Calculated properties

DFT-PBEsol gives Ti4CN3 (space group No. 65) (+1.6% biaxial strain in the (010) plane) a longest distance from C to its first shell of neighbours of 2.135 Å and a strain normal to the (010) plane of -0.633 %. DFT-PBE predicts that HfS2 (space group No. 14) has a lowest optical phonon at the zone centre (negative if imaginary) of 69.14 cm⁻¹. DFT (LDA) predicts that LiVNI (space group P-6m2) (remark: doubtful) has a density of states within about 0.2 eV of the Fermi level of 0.753 states/eV per atom. DFT-PBEsol predicts that In2GaAlS6 (space group No. 8) has an electron effective mass of 0.44 m_e. SevenNet-l3i5 (machine-learned potential) predicts that Sr2BiTaO6 (space group P4/mmm) (at 6 GPa) has a volume of 15 Å³/atom. DFT-PBEsol gives Ba2TiSnO6 (space group No. 123) (-1.6% biaxial strain in the (100) plane) a calculated band gap of 1.8 eV. PET-OMat-S (machine-learned potential) gives A15 Mo3Os (+1.2% biaxial strain in the (001) plane) a volume of 16 Å³/atom. Measurements on unstrained Mo3Os (Pm-3n) find a volume of 15.33 Å³/atom (diffraction). DFT-PBEsol predicts that Ga5P2As2Sb (space group No. 119) (+3.6% biaxial strain in the (001) plane) has a calculated band gap of 0.2 eV.